First-principles data

- tetragonal Y₂NbVSe₈ (I-4, #82): r2SCAN volume per atom 25.8 Å^3/atom
- tetragonal CaHfZrIr₂ (I-4m2, #119): SevenNet-0 (machine-learned potential) volume per atom 22.4 Å^3/atom
- orthorhombic Rb₂K₄SbBi (Amm2, #38): HSE06 volume per atom 47.0 Å^3/atom
- orthorhombic WAlO₄ (Pmmm, #47): r2SCAN volume per atom 10.2 Å^3/atom; vs measured: WAlO4 (C2/m): volume 9.78 Å³/atom (diffraction)
- monoclinic Pd₄BiP (Cm, #8): PBEsol volume per atom 16.7 Å^3/atom
- tetragonal TaTiWMo₅ (P4₂/mmc, #131): PBEsol volume per atom 15.6 Å^3/atom
- monoclinic Ca₂Pd₂Au₃ (C2/m, #12): r2SCAN+SOC volume per atom 20.1 Å^3/atom
- hexagonal Hf₃Au₂CuAl₃ (P-62m, #189): PET-MAD-S 1.6 (machine-learned potential) volume per atom 17.3 Å^3/atom